DFT results

Q: What does SevenNet-l3i5 (machine-learned potential) give for Li6SbO5I (F-43m)?
A: The atomic volume is 13.4 A^3/atom.

Task: estimate the SevenNet-0 (machine-learned potential) result for Si2MoWO10 (P-1).
Answer: atomic volume 13.3 A^3/atom

Task: estimate the HSE06 result for CuHg2AlTe4 (Cm).
Answer: atomic volume 31.4 A^3/atom

Task: estimate the PBEsol result for CsNbS2 (P-6m2).
Answer: atomic volume 21.7 A^3/atom

Q: What does vdW-DF3-opt1 give for Ta10VCr (C2/m)?
A: The atomic volume is 16.8 A^3/atom.

Q: What does EAM (force field) give for Ta2AlCo5 (C222)?
A: The atomic volume is 13.0 A^3/atom.

Task: estimate the WC result for CsSiH3 (P21/m).
Answer: atomic volume 19.4 A^3/atom

Q: What does PET-OMAD-S (machine-learned potential) give for BaMg3La2 (P4/mmm) (under uniaxial strain of -1.5% in the [110] direction)?
A: The atomic volume is 32.7 A^3/atom.

Task: estimate the PBEsol result for SnGeSi6 (Pmm2) (at 1 GPa).
Answer: atomic volume 21.7 A^3/atom

Q: What does MS2 give for Ca2PdAu (Fm-3m) (biaxial ε∥ = +0.5%, (110) plane)?
A: The atomic volume is 22.8 A^3/atom.

Q: What does r2SCAN give for CsInW2O8 (P-3m1) (-3% biaxial strain in the (10-10) plane)?
A: The atomic volume is 19.6 A^3/atom.

Q: What does SG4 give for Mg3CdO4 (Cmmm)?
A: The atomic volume is 10.4 A^3/atom.

Task: estimate the HSE12s result for Nb3Ir2NiZnAl2 (Amm2).
Answer: atomic volume 14.9 A^3/atom

Q: What does r2SCAN+rVV10 give for HfNbSe3Te (P3m1)?
A: The atomic volume is 24.8 A^3/atom.

Q: What does PBEsol give for Co3InC (Pm-3m)?
A: The atomic volume is 10.8 A^3/atom.

Q: What does r2SCAN+rVV10 give for AlB2-type YSi2 (under uniaxial strain of +1.2% in the [1-100] direction)?
A: The atomic volume is 18.9 A^3/atom.
Measurements on unstrained YSi2 (P6/mmm) find a volume of 17.71 Å³/atom (diffraction).

Task: estimate the vdW-DF3-opt2 result for HfZrTiS6 (P3m1).
Answer: atomic volume 21.0 A^3/atom

Q: What does r2SCAN give for Cs5H3F2 (C2/m) (+1.2% biaxial strain in the (001) plane)?
A: The atomic volume is 30.3 A^3/atom.

Q: What does r2SCAN give for NiAu3 (I4/mmm)?
A: The atomic volume is 15.8 A^3/atom.

Q: What does PBEsol give for ScCo2B2 (Fddd) (remark: doubtful: it relaxed to a cell whose proportions differ from the given one's by over 8%)?
A: The atomic volume is 10.8 A^3/atom.

Q: What does TM give for CaZn5Te6 (P-31m)?
A: The atomic volume is 24.2 A^3/atom.

Task: estimate the PBE0 result for Pb2OSe (I-42d).
Answer: atomic volume 29.3 A^3/atom

Q: What does mBEEF give for Rb4Li4Te3Se (I4mm)?
A: The atomic volume is 31.2 A^3/atom.

Q: What does optB88-vdW give for ZrCu2Zn (Fm-3m)?
A: The atomic volume is 15.0 A^3/atom.
Measurements on it find a volume of 14.75 Å³/atom (diffraction).

Q: What does PBEsol give for Hf2RhAg3 (P4mm)?
A: The atomic volume is 17.4 A^3/atom.

Q: What does r2SCAN give for Sc4SbTe4 (C2/m) (-2% uniaxial strain along [001])?
A: The atomic volume is 27.7 A^3/atom.

Q: What does PBEsol give for ZrAg4 (I4/m)?
A: The atomic volume is 17.4 A^3/atom.

Task: estimate the AM05 result for W2Nb (Cmmm).
Answer: atomic volume 16.1 A^3/atom

Q: What does r2SCAN+D4 give for AuBiS2 (R-3m)?
A: The atomic volume is 28.2 A^3/atom.

Q: What does LDA give for InSb-I?
A: The atomic volume is 34.0 A^3/atom.
In experiments on it, the volume is 34.12 Å³/atom (diffraction).

Task: estimate the r2SCAN result for Na2TeBr3Cl3 (Cm).
Answer: atomic volume 31.0 A^3/atom

Q: What does GAM give for ZrTiTa2Ge2 (I4mm)?
A: The atomic volume is 17.9 A^3/atom.